Calculated properties

HSE predicts that smithsonite (zinc carbonate) has a calculated least direct gap of 6.82 eV.

revPBE+D3 gives KLuW2O8 in C2/c (remark: without LO-TO splitting) a highest zone-center phonon of 913 cm⁻¹.

r2SCAN0 gives CaPtO$_{3}$ (calcium platinum oxide) in Cmcm a volume of 11.2 Å³ per atom. Measurements on it find a volume of 11.40 Å³/atom (diffraction).

HSE predicts that omega-tungsten diboride has a volume of 9.1 Å³ per atom. In experiments on it, the volume is 8.91 Å³/atom (diffraction).

r2SCANh gives brunogeierite (iron orthogermanate) a calculated band gap of 1.46 eV. In experiments on it, the optical gap is 2.3 eV (spinel, single crystal, approximate, optical absorption edge).

r2SCANh gives T1-pentamolybdenum trisilicide a lattice constant a of 9.623 Å and a lattice constant c of 4.868 Å. When it is measured, a = 9.642, c = 4.909 Å.

optB86b-vdW predicts that EuF3 in Pnma has a magnetic moment of 1.50 μB per atom.

GGA-PBEsol predicts that Li2ZnGe in F-43m has a formation energy of -0.35 eV per atom.

r2SCANh gives spinel Mn ferrite a bulk modulus of 179 GPa. As measured, it has a bulk modulus of 185 GPa (spinel).

GGA-PBEsol gives half-Heusler LaPdBi a formation energy of -0.99 eV per atom.

optB88-vdW gives cubic disodium tungstate a volume of 13.6 Å³ per atom. Experiment gives it a volume of 13.59 Å³/atom (298 K, diffraction).

revTPSS gives In (indium) in I4/mmm an isotropic shear modulus of 10.3 GPa, an isotropic Young's modulus of 28.8 GPa, an isotropic Poisson's ratio of 0.398, an elastic constant C11 of 73.7 GPa, an elastic constant C12 of 28.0 GPa and an elastic constant C13 of 41.2 GPa. Experimentally, it has a shear modulus of 3.68 GPa (A6), a Young's modulus of 10.8 GPa (in tension), a Poisson's ratio of 0.45 (polycrystal, ultrasonic pulse-echo), a C11 of 45.1 GPa (tetragonal, In type), a C12 of 40 GPa (single crystal) and a C13 of 40.5 GPa (single crystal, 293 K).

revPBE gives thiospinel zinc thiochromite a lattice constant a of 10.097 Å. In experiments on it, a = 9.988 Å (spinel).

r2SCAN0 gives KTaO3 in Pm-3m (remark: the highest of several) a LO phonon at Γ of 827 cm⁻¹.

MS2 gives bismuthinite (bismuth(III) sulfide) in Pnma a bulk modulus of 30 GPa. Measurements on it find a bulk modulus of 36.6 GPa (pressure-volume equation of state).

G₀W₀@r2SCAN+U with spin-orbit coupling predicts that Mn2ZnAs2 in P-3m1 (on the r2SCAN structure) has a calculated band gap of 1.04 eV.

r2SCAN0 predicts that green phase Y211 has a calculated least direct gap of 5.29 eV.

BEEF-vdW gives NaCl-type barium monoxide a TO phonon at Γ of 93.5 cm⁻¹. As measured, BaO (Fm-3m) has a zone-centre TO phonon of 146 cm⁻¹.

vdW-DF-cx gives A-lanthana a lattice constant a of 3.916 Å and a lattice constant c of 6.034 Å. As measured, it has a = 3.94 Å (hP5).

B3LYP gives KBaB$_{5}$O$_{9}$ in P2$_{1}$/c a formation energy of -2.79 eV per atom.

GGA-PBEsol predicts that Cu3SbSe4 in I-42m has an isotropic shear modulus of 21.6 GPa, an isotropic Young's modulus of 58.6 GPa, an isotropic Poisson's ratio of 0.359, an elastic constant C11 of 88.4 GPa, an elastic constant C12 of 60.4 GPa and an elastic constant C13 of 59.8 GPa. As measured, it has a shear modulus of 19 GPa (298 K), a Young's modulus of 53 GPa (298 K) and a Poisson's ratio of 0.3 (polycrystal, 96.6% dense, 295 K, from measured sound velocities).

HSE06+D3 predicts that wurtzite copper(I) hydride has a formation energy of 0.07 eV per atom. In experiments on it, the formation enthalpy is 5.1 kcal/mol (298 K).

G₀W₀@r2SCAN predicts that Bi$_{2}$WO$_{6}$ (BWO) in Pca2$_{1}$ (on the r2SCAN structure) has a calculated least direct gap of 3.79 eV.

B3LYP gives MnIrSn in F-43m a formation energy of -0.41 eV per atom.